Simulation summary

## TaMoCo4 (F-43m), Ru substituting for Co, 1 in 16
PBEsol results
average DOS within approximately ±0.4 eV of the Fermi level: 1.589 states/eV per atom

## orthorhombic GeSc2SeS3 (Imm2, orthorhombic)
PBE results
average volume per atom: 21.8 Å³ per atom

## baddeleyite (zirconia), Zr-site Hf (Hf(Zr)), 1-in-8 replacement
HSE06@PBE results
calculated largest energy gap near the Fermi level: 5.583 eV
calculated HOMO-LUMO gap: 5.583 eV
measured: undoped ZrO2 (P21/c): band gap 5.5 eV

## trigonal MgZn2O3 (P-3m1, trigonal), neutral Zn vacancy defect (Vac(Zn)), in-plane biaxial strain of +3%, (0001) orientation (pseudocubic {111}), 24-atom simulation cell
PBE results
calculated largest energy gap near the Fermi level: 1.951 eV
calculated HOMO-LUMO gap: 0.000 eV
measured: MgZn2O3 (alloy, P63mc): band gap 3.99 eV (film, optical transmission)

## CuI (P3m1), sheet, 2 layers
LDA results
electron affinity χ: 2.94 eV
measured: CuI (F-43m): electron affinity 3 eV

## trigonal Ti3Ta3Al2C4 (P-3m1, trigonal), Ta-site Zr (Zr(Ta)) (6-fold site), 1-in-12 replacement
PET-OMat-S (machine-learned potential) results
substitutional energy: -0.03 eV

## monoclinic TiPt2S2Se4 (Cm, monoclinic)
PET-MAD-S 1.6+D3(BJ) (machine-learned potential) results
remark: without LO-TO splitting
highest Γ-point phonon frequency: 350 cm⁻¹

## rocksalt hafnium nitride (Fm-3m, cubic), (001) slab, 4.5 Å thick layer
PBEsol results
work function: 2.84 eV
measured: HfN (Fm-3m): work function 3.7 eV

## HfZr2TiSe8 (P2/m)
rev-vdW-DF2 results
average volume per atom: 24.1 Å³ per atom

## orthorhombic CoPtNiAl3 (Amm2, orthorhombic)
SevenNet-l3i5 (machine-learned potential) results
average volume per atom: 12.9 Å³ per atom

## orthorhombic zirconium germanate (ZrGeO4) (Cmmm, orthorhombic)
PBEsol results
polycrystalline shear modulus in the Voigt-Reuss-Hill approximation: 107.6 GPa
isotropic Young's modulus in the Voigt–Reuss–Hill (VRH) scheme: 277.1 GPa

## BeCo (Pm-3m), (110) surface, 7.3 Å film
PBEsol results
average DOS within approximately ±0.2 eV of the Fermi level: 1.020 states/eV per atom
DOS spin polarization near EF: -49.15 %
maximum site-projected spin moment: 0.841 μB

## hexagonal indium monosulfide (InS) (P63/mmc, hexagonal), atomically thin sheet, 3-layer
LDA results
ionization energy: 6.11 eV

## hexagonal TiMoTe4 (P-6m2, hexagonal), Mo-site vanadium, 1-in-4 replacement
PET-OMat-S (machine-learned potential) results
remark: doubtful: it includes the strain energy of another functional's geometry
substitutional energy: -0.08 eV

## rhombohedral Pb2CGe (R3m, rhombohedral)
PBE+D3 results
remark: doubtful: it includes the strain energy of another functional's geometry
ΔHf: 0.98 eV atom⁻¹

## monoclinic ordered GeS0.5Se0.5 (P21/m, monoclinic), atomically thin sheet, 3-layer
rev-vdW-DF2 results
ionization energy: 4.88 eV
measured: GeS0.5Se0.5 (alloy, Pnma): ionisation energy 5.6 eV (XPS)

## hexagonal LaPd2In (P63/mmc, hexagonal), In-site Sn (Sn(In)), 1-in-8 replacement
PBEsol results
a-axis length: 4.625 Å
lattice constant c: 9.218 Å
doped-site bond distance d_avg, averaged over the 6 nearest neighbours: 2.761 Å
atomic volume change ΔΩ/Ω0: 0.053 %

## zinc silicate-II, neutral Si self-interstitial (Si(i)), 28-atom cell, μi = μi(pure element)
r2SCAN results
remark: doubtful
E_form: 4.55 eV

## monoclinic MgCdZnO3 (Cm, monoclinic), Zn-site Ni (Ni(Zn)), 1-in-6 replacement
PBEsol results
total magnetic moment per cell: 2.074 μB
maximum site-projected spin moment: 1.556 μB

## rhombohedral BiAlO3, (11-20) slab, 5.4 Å thick layer
optB88-vdW results
electron affinity χ: 2.17 eV

## tetragonal Na4H3F (P4/mmm, tetragonal), (110) slab, 4.8 Å thick layer
LDA results
calculated Eg: 3.16 eV

## monoclinic Al6P2As3Sb (Cm, monoclinic)
r2SCAN results
remark: doubtful
direction-averaged hole mass mh (harmonic mean): 0.307 m0

## B2 RuAl (Pm-3m), neutral Al vacancy, 32-atom cell, Ru-rich
PBE results
remark: doubtful: it includes the strain energy of another functional's geometry
E_form: 2.88 eV

## tantalum nitride (TaN), slab model of the (11-20) surface, approx. thickness 10 Å, Nb instead of the outermost Ta
PBE results
work function: 4.02 eV